DFT (PBEsol) gives Zn3SSe2 (space group I-4m2, no. 119) (under biaxial strain of +0.8% in the (001) plane) a computed band gap of 1.44 eV.
hybrid DFT (HSE06) gives MgHg3SeTe3 (space group R3m) a computed band gap of 0.70 eV.
hybrid DFT (HSE06) gives SbB4P3As2 (space group R3m, no. 160) (at a pressure of 6 GPa) a computed band gap of 0.00 eV.
PBE0 predicts that ordered Zn0.5Hg0.5Se0.5S0.25Te0.25 (space group Pm, no. 6) has a computed band gap of 1.32 eV.
PBE0-1/3 gives W3Te5O (space group Cm) a computed band gap of 2.31 eV.
Measurements on TeO3 (R-3c) find a band gap of 3.25 eV (VF3-type rhombohedral (phase I, beta-TeO3), powder). SOGGA11-X gives TeO3 (space group R-3c, no. 167) a computed band gap of 5.13 eV.
DFT (PBEsol) predicts that Sc2SSe2 (space group Immm, no. 71) has a computed band gap of 0.17 eV.
DD-RSH-CAM+SOC predicts that ordered Ga0.5Al0.5Te0.125Se0.875 (space group P3m1, no. 156) has a computed band gap of 1.31 eV.
DFT (PBEsol) predicts that NiAs-type TiAs (at a pressure of 2 GPa) has a computed band gap of 0.00 eV.
hybrid DFT (HSE06) gives ordered In0.6Al0.4P0.4As0.6 (space group R3m, no. 160) (under biaxial strain of +1% in the (0001) plane) a computed band gap of 1.21 eV.
DFT (PBEsol) predicts that Sn2PtCdO6 (space group Cmmm, no. 65) (-0.75% strain applied along the [001] axis) has a computed band gap of 0.00 eV.
HISS+SOC predicts that Cu2Nb (space group P6/mmm, no. 191) has a computed band gap of 0.00 eV.
hybrid DFT (HSE06) predicts that GdAuZn2Ga (space group I-4m2) has a computed band gap of 0.00 eV.
hybrid DFT (HSE06) gives Al4Ta2Zr (space group I4/mmm, no. 139) a computed band gap of 0.00 eV.
WC predicts that TlSe-type In0.5Ga0.5Te (under biaxial strain of -1% in the (110) plane) has a computed band gap of 0.00 eV.
r2SCAN+SOC predicts that AuTa (space group P21/m, no. 11) (in the unit cell of VAu) has a computed band gap of 0.00 eV.
DFT (PBEsol) predicts that Ag3AlGa2O6 (space group C2/m) has a computed band gap of 0.31 eV.
In the lab, NaNO2 (Imm2) shows an optical gap of 3.14 eV (single crystal, 298 K, approximate, optical absorption edge). mBJ gives NaNO2 (space group Imm2) a computed band gap of 4.61 eV.
hybrid DFT (HSE06) gives CaCd2PdPt (space group Cmcm) a computed band gap of 0.00 eV.
DFT (r2SCAN) gives SnRh2Y (space group I4/mmm, no. 139) (shear strain of +3% between the [110] and [001] directions) a computed band gap of 0.00 eV.
DFT (r2SCAN) gives ordered AlP0.25As0.75 (space group P-4m2, no. 115) (under biaxial strain of +3% in the (001) plane) a computed band gap of 1.50 eV.
DFT (PBEsol) predicts that ZrHf2S6 (space group Cm, no. 8) has a computed band gap of 0.82 eV.
DD-r2SCANH+SOC predicts that ordered Mg0.5Cd0.25Hg0.25S0.5Se0.5 (space group Pmm2, no. 25) (under biaxial strain of +3% in the (010) plane) has a computed band gap of 2.44 eV.
r2SCAN+rVV10 gives TiCu2Ag2Te4 (space group I-42m, no. 121) (under biaxial strain of +0.75% in the (001) plane) a computed band gap of 1.14 eV.